| compound | space group | case | functional | remark | result | observed |
|---|---|---|---|---|---|---|
| Mn2V2O7 | C2/m | - | MACE-MPA-0 (machine-learned potential) | - | cell volume per atom 14 Å³/atom | volume 12.85 Å³/atom (diffraction) |
| monoclinic Ga2Al2GeO8 | C2/m | - | GGA-PBEsol | - | direction-averaged hole mass m_h (harmonic mean) 2.800 m0; Hill-averaged shear modulus G_H 90.68 GPa; polycrystalline Young's modulus (Hill) 230.5 GPa; Poisson's ratio (Hill) 0.271; longitudinal acoustic velocity (polycrystalline average) 7.701 km/s | - |
| trigonal Nb2W2S5Se3 | P3m1 | Nb(W)^0 center (next to 3 S and 3 Se), 48-atom supercell, elemental reference states | DFT-LDA | doubtful: it includes the strain energy of another functional's geometry | formation energy -0.9 eV | - |
| CoPtSi2 | Pmc21 | (010) surface, 17.7 Å film | DFT-LDA | - | density of states within about 0.2 eV of the Fermi energy 0.298 states/eV per atom | - |